compound  symmetry  case  theory  remark  result  observed
C5H7Cl2N5  Pnma  -  HSE06+D3  -  theoretical smallest direct gap 3.984 eV  -
cubic ordered Mg0.25Zn0.75Te  P-43m  -  BLYP  -  theoretical smallest direct gap 1.395 eV  Mg0.25Zn0.75Te (alloy, F-43m): band gap = 2.4 eV (UV-vis-NIR transmittance)
BaSrAg2O8  P1  on the lattice of BaSrCu2O8  MN15  -  theoretical smallest direct gap 4.348 eV  -
Sc2Al3BN6  R3  +1% biaxial strain in the (0001) plane  LDA  -  theoretical smallest direct gap 3.098 eV  -
β-cristobalite silica  I-42d  shear strain of +2.25% between the [100] and [001] directions  revPBE0  -  theoretical smallest direct gap 8.438 eV; energy relative to the unstrained cell 0.610 meV/atom; shear stress 0.706 GPa  unstrained SiO2 (P42/mnm): optical gap = 8.75 eV (single crystal, 290 K, optical absorption threshold)
tetragonal AuInS2  P4_2/m  under biaxial strain of +0.5% in the (001) plane  LAK  -  theoretical smallest direct gap 3.609 eV  -
monoclinic MgAg2SiS2TeSe  Cc  -  r²SCAN  -  theoretical smallest direct gap 0.901 eV  -
monoclinic MgZn3Hg2S2Se4  Cm  -  PBE0  -  theoretical smallest direct gap 2.092 eV  -
UPdCu4  F-43m  -  LDA  doubtful: the gap is so narrow that the bands may be crossed or inverted  theoretical smallest direct gap 0.255 eV  -
Cs6OSe2  P-3m1  at 0.5 GPa  HSE06  -  theoretical smallest direct gap 2.968 eV; median energy of the optical transitions 6.635 eV  -
trigonal TiSn3SSe7  P3m1  under biaxial strain of -0.75% in the (0001) plane  PBEsol0  -  theoretical smallest direct gap 1.508 eV  -
3R-MoS2  R3m  -  HSE06+D3  -  theoretical smallest direct gap 2.290 eV; hole mass (harmonic mean over directions) 0.716 m_e  MoS2 (2H, P63/mmc): hole mass = 0.8 m_e (in the basal plane, 20 K, ARPES)